First-principles data

When cubic potassium cadmium fluoride is calculated with DFT-r2SCAN, the calculated energy gap is 3.8 eV. When magnesium germanium nitride (No. 156) is calculated with DFT-r2SCAN, the bulk modulus K is 144 GPa. We ran DFT-PBEsol on Mg6ZnSe7 (R-3m) and found that its CBM effective mass is 0.31 m_e. We ran PET-OMat-S (machine-learned potential) on cubic vanadium carbide (+2% biaxial strain in the (001) plane) (remark: without LO-TO splitting) and found that its highest phonon wavenumber at q = 0 (without LO–TO splitting) is 579 cm⁻¹. When CdTaO3 (Pm-3m) is calculated with SevenNet-0 (machine-learned potential), the bulk modulus K is 173 GPa. When L12 FePt3 (Pm-3m) is calculated with DFT-PBE (remark: not the ground state), the electronic DOS in a window of about ±0.2 eV centered on the Fermi energy is 1.087 states/eV per atom, the mean magnitude of the group velocity on the Fermi surface is 3.277 10⁵ m/s, the DOS spin polarization near E_F is -36.08 % and the maximum local spin moment is 3.265 μ_B. When it is measured, the ordered moment is 3.3 μB (for Fe, neutron diffraction). We ran PET-OMAD-S (machine-learned potential) on Ca2Pb3Sn3 (No. 115) (-1.5% biaxial strain in the (001) plane) and found that its V/N is 27 Å3/atom. We ran PET-OMat-S (machine-learned potential) on a sheet of InGaS2 and found that its in-plane ⟨Y_2D⟩ is 58.13 N/m.